Calculated properties

Task: estimate the r2SCAN+rVV10 result for WSeS (P-3m1).
Answer: volume 19.4 Å^3/atom

Task: estimate the r²SCAN result for Zr5Ge4 (#193).
Answer: volume 19.1 Å^3/atom

Q: What does r2SCAN+rVV10 give for Sn2P2S6 (#9)?
A: The volume is 24.5 Å^3/atom.
Measurements on Sn2P2S6 (P21/c) find a volume of 22.66 Å³/atom (diffraction).

Q: What does r2SCAN+U give for LaVO3 (Imma)?
A: The volume is 12.1 Å^3/atom.
Experiment gives LaVO3 (Pnma) a volume of 12.11 Å³/atom (diffraction).

Q: What does r²SCAN give for MgAu2IrO4 (#10)?
A: The volume is 12.7 Å^3/atom.

Q: What does r²SCAN give for BaPtTe (#194)?
A: The volume is 29.2 Å^3/atom.

Task: estimate the r²SCAN result for orthorhombic Sr2Si (Pnma).
Answer: volume 33.4 Å^3/atom
In the lab, Sr2Si (Pnma) shows a volume of 33.35 Å³/atom (diffraction).

Task: estimate the r²SCAN result for Li3Mo2N4 (#166).
Answer: volume 9.1 Å^3/atom